[the learned potential PET-OMATPES, at its own relaxed structure and not DFT's] CrLa2N3 (C2/m): MLIP-relaxed volume = 16.80 Å³/atom, MLIP formation energy (MLIP-relaxed structures) = -1.174 eV per atom, formation energy with respect to competing phases, with relaxations and energies from the same ML interatomic potential = 155 meV/atom
[r2SCAN+D4] AuSeBr (P21/c): calculated offset of the lowest direct gap above the band gap Eg in a free-standing single layer = 0.00 eV, monolayer ionization potential = 7.22 eV, vacuum potential step across an isolated monolayer = 0.00 eV, calculated bulk-to-monolayer band-gap widening = 0.08 eV, net magnetic moment per unit area of a freestanding monolayer = 0 μB per nm²
[r²SCAN] Li2Th3Sb2O4 (I4/mmm): magnetization M = 0.00 Bohr magnetons per atom
[r2SCAN+rVV10] Nb8SeS (P4/nmm): calculated band gap = 0.00 eV
[HSE] LiCaAlF6 (LiCAF) (R3): average volume per atom = 12.4 Å³/atom [observed: LiCaAlF6 (P-31c): volume = 11.63 Å³/atom (diffraction)]
[r²SCAN] Al4PtNi3 (P4/mmm): magnetization M = 0.00 Bohr magnetons per atom
[r2SCAN+U] CrAl2HgCl8 (P-4): formation energy per atom = -1.45 eV per atom
[PBE-1/2 on F 2p and O 2p] ThSO4F2 (P4/n), shells: F 2p O 2p: excess of the least direct gap over the band gap in PBE-1/2 on F 2p and O 2p = 0.00 eV
[r²SCAN] Cu5Cs18O6Te6 (P1): average volume per atom = 39.3 Å³/atom
[r²SCAN] MnNaSe2 (C2/m): calculated band gap = 0.18 eV
[r²SCAN] AuNaC2 (P4/mmm): average volume per atom = 18.1 Å³/atom
[DD-r2SCANH with spin-orbit coupling] lucabindiite (KAs4O6Cl): calculated band gap = 5.88 eV